Simulation summary

According to HISS, rhombohedral HfZrCrMo3 in R3m, No. 160 has a calculated band gap of 0.00 eV.
At the WC level, Ag2O in Fm-3m shows a calculated band gap of 0.00 eV. When Ag2O (Pn-3m) is measured, the band gap is 1.2 eV (approximate value).
At the HSE06 level, rhombohedral MoCo3Si4 in R3, No. 146 shows a calculated band gap of 0.00 eV.
According to CAM-B3LYP, M'-YTaO4 has a calculated band gap of 8.89 eV. As measured, it has a band gap of 5.1 eV (powder, absorption edge and luminescence excitation).
According to PBEsol, triclinic Cs3CuF6 in P-1, No. 2 (under an applied pressure of 6 GPa) has a calculated band gap of 0.84 eV.
At the evGW@r2SCAN level, monoclinic ordered Sc0.5In0.25Al0.25N in Pm, No. 6 (biaxially strained by +1.5% in the (010) plane) shows a calculated band gap of 3.08 eV.
At the DD-PBE0 level, zinc-blende CdS in F-43m, No. 216 shows a calculated band gap of 2.11 eV. Measurements on it find a band gap of 2.42 eV (sphalerite, 298 K).
At the r2SCAN+rVV10 level, monoclinic SnMo2S5Se in Cm, No. 8 ((001)-plane biaxial strain: -3%, cell clamped out of plane) shows a calculated band gap of 0.00 eV.
According to vdW-DF2, PbSnSSe in C2/m has a calculated band gap of 0.39 eV.
At the HSE06 level, FeSi-type RuSi in P213, No. 198 (-3% [001] uniaxial strain) shows a calculated band gap of 0.58 eV. Experiment gives unstrained RuSi (P213) a band gap of 0.31 eV (activated resistivity).
According to HSE06, tetragonal Li2AgPS4 in I-42m, No. 121 has a calculated band gap of 3.27 eV.
At the HSE06 level, tetragonal ZrNbCu2Si4 in P4mm, No. 99 shows a calculated band gap of 0.00 eV.